Simulation summary

r²SCAN run on ordered Hf₀.₇₅Zr₀.₂₅NbN₂ in P6̄m2, hexagonal, neutral point defect V_N (next to 3 Hf and 3 Nb), 32-atom cell, from the pure elements (remark: doubtful) finished: formation energy = 3.2 eV
rev-vdW-DF2 run on titanium molybdenum telluride TiMoTe₄ in C2/m, monoclinic, isolated sheet, 2 layers finished: mean NN distance = 2.746 Å, thickness excluding van der Waals radii = 10.55 Å, mean interlayer d-spacing = 6.922 Å
GGA-PBE run on LuScP2 in P4/mmm, (110) surface, 8.2 Å film finished: specific surface energy = 0.8 J/m²
PBE0@PBE run on Y2O3 in Pccn, (010) surface, 12.1 Å film finished: valence band maximum below the vacuum level = 5.7 eV
GGA-PBEsol run on ordered Ta₀.₅Nb₀.₅Sb in Imm2, orthorhombic, point defect W_Ta, 11.1% W finished: calculated E_gap (HOMO-LUMO) = 0.000 eV
GGA-PBEsol run on NiFe intermetallic, (110)-oriented film, about 9 Å thick ({100} on the underlying cubic axes), with Ru for the outermost Fe (remark: doubtful) finished: density of states within about 0.2 eV of the Fermi energy = 1.115 states/eV per atom, spin polarization near EF = -19.50 %
r2SCAN+D3(BJ) run on scandium chloride (ScCl₃), point defect Te_Cl in a sheet, 1 in 24 (remark: doubtful) finished: valence band maximum below the vacuum level = 6.8 eV
DFT-LDA run on wurtzite boron phosphide(101̄0) surface, 13.9 Å film finished: electron affinity χ = 4.7 eV
r²SCAN run on TaWMo intermetallic in I4mm, tetragonal, point defect Nb_W, 20% Nb finished: density of states within about 0.4 eV of the Fermi energy = 0.475 states/eV per atom
WC run on tantalum tungsten carbide TaWC in P3m1, trigonal, neutral point defect W_Ta, 27-atom cell, from the pure elements (remark: doubtful: it includes the strain energy of another functional's geometry) finished: formation energy = 1.0 eV
DFT-LDA run on ordered In₀.₅Ga₀.₅Se in R3m, rhombohedral, point defect Zn_In, 1 in 7 finished: calculated E_gap (HOMO-LUMO) = 0.000 eV
PET-OMAD-S (machine-learned potential) run on ordered Ga₀.₇₅Al₀.₂₅As₀.₇₅Sb₀.₂₅ in P3m1, trigonal finished: E_f = -0.3 eV per atom
HSE06@PBE run on SrSnMoO6 in P312, (11-20) surface, 10.7 Å film finished: electron affinity χ = 4.8 eV
PBE+D3 run on ordered Ga₀.₅Al₀.₅P(010) surface in Pmc2₁, orthorhombic, 6.7 Å film finished: electron affinity χ = 3.8 eV
r²SCAN run on ScAlO3 in R3c (remark: doubtful: it includes the strain energy of another functional's geometry) finished: E_f = -3.6 eV per atom
GGA-PBEsol run on LaSO(110) surface in Cmce, orthorhombic, 10.7 Å film finished: specific surface energy = 1.0 J/m²
HSE06@PBE run on yttrium gallium oxide YGaO₃ in C2/m, monoclinic, (001) slab, 18.1 Å film finished: calculated band gap = 3.3 eV
DFT-LDA run on ordered Mg₀.₂Cd₀.₈S₀.₂Te₀.₈ in Cm, monoclinic (remark: doubtful: it includes the strain energy of another functional's geometry) finished: E_f = -0.5 eV per atom
r²SCAN run on indium gallium arsenide InGa₅As₆ in P1, triclinic, neutral point defect V_As (site 4 of 6), 24-atom cell, from the pure elements finished: formation energy = 3.5 eV
SevenNet-0 (machine-learned potential) run on Ge₂SbAuTe₅(112̄0) surface in P3m1, trigonal, 4.2 Å film finished: specific surface energy = 0.1 J/m²
GGA-PBEsol run on YMn₂GeC in Cmcm, orthorhombic finished: density of states within about 0.2 eV of the Fermi energy = 0.585 states/eV per atom, spin polarization near EF = -1.60 %, VRH shear modulus G = 81.20 GPa, VRH Young's modulus = 207.8 GPa, maximum local spin moment = 1.158 Bohr magnetons
GGA-PBEsol run on bismuth selenoiodide (BiSeI) in Pnma, orthorhombic, (010) slab, 4.2 Å film finished: electron affinity χ = 4.2 eV [measured: BiSeI (Pnma): electron affinity = 4.1 eV (film, UPS ionisation energy minus the measured optical gap)]
HSE run on beryllium telluride (BeTe) in F4̄3m, cubic, (110) slab, 6.0 Å film finished: valence band maximum below the vacuum level = 5.9 eV
r2SCAN+D3(BJ) run on cadmium hafnate (CdHfO₃) in Cm, monoclinic, neutral point defect V_Hf (7-fold site), 30-atom cell, from the pure elements (remark: doubtful: it includes the strain energy of another functional's geometry) finished: formation energy = 14.3 eV
PET-MAD-S 1.6 (machine-learned potential) run on ordered Sn₀.₅Ge₀.₅Se in Pmc2₁, orthorhombic, isolated sheet, 1 layer (remark: doubtful: it includes the strain energy of another functional's geometry) finished: E_f = -0.2 eV per atom
r²SCAN run on ordered Mg₀.₇₅Cd₀.₂₅S in Pm3̄m, cubic finished: calculated maximum gap around the Fermi energy = 1.022 eV, calculated E_gap (HOMO-LUMO) = 1.022 eV
GGA-PBE run on beta-ditantalum nitride, neutral point defect V_N (site 2 of 2), 27-atom cell, Ta-rich finished: formation energy = 0.4 eV
GGA-PBEsol run on C15 CaPd2 in Fd-3m finished: density of states within about 0.4 eV of the Fermi energy = 0.509 states/eV per atom
GGA-PBE run on barium manganese oxide Ba₂MnO₃ in C2/c, monoclinic, neutral point defect Oᵢ, 24-atom cell (remark: not the ground state) finished: largest host-atom relaxation distance = 1.020 Å
LDA (VWN) run on TeSe in P4/mmm (remark: doubtful: it includes the strain energy of another functional's geometry) finished: mixing enthalpy (reference states: Te and Se, both in space group Cmmm) = -0.296 meV/atom
HSE run on In2AlP3 in P3m1, (11-20) surface, 6.2 Å film finished: calculated minimum vertical band gap = 1.501 eV
MACE-MPA-0+D3(BJ) (machine-learned potential) run on ordered In₀.₅Ga₀.₅S₀.₅Se₀.₅ in P3m1, trigonal, point defect As_S (next to 3 In), 1 in 8 finished: substitutional energy = 1.8 eV